CeMg2Si2-type BaPd2As2: calculated and measured properties

Band gap: calculated: r²SCAN 0.00 eV; rVV10 0.00 eV; MS2 0.00 eV; PW91 0.00 eV; GGA-PBEsol 0.00 eV; SCAN 0.00 eV; HSE 0.00 eV; revPBE 0.00 eV; PBEsol+SOC 0.00 eV; rev-vdW-DF2 0.00 eV; LDA 0.00 eV; PBE+U 0.00 eV; WC 0.00 eV; GGA-PBE 0.00 eV | lab: 0 eV (a metal, no gap)
Lattice constant a: calculated: r²SCAN 4.375 Å; GGA-PBE 4.412 Å; GGA-PBEsol 4.328 Å | lab: 4.344 Å (CeMg2Si2-type, primitive tetragonal, powder XRD)
Lattice constant c: calculated: GGA-PBEsol 5.609 Å; GGA-PBE 5.778 Å; r²SCAN 5.817 Å | lab: 5.758 Å (CeMg2Si2 type)
Debye temperature: calculated: r²SCAN 234 K | lab: 248 K (CeMg2Si2-type, primitive tetragonal, single crystal, calorimetric, low-temperature heat capacity)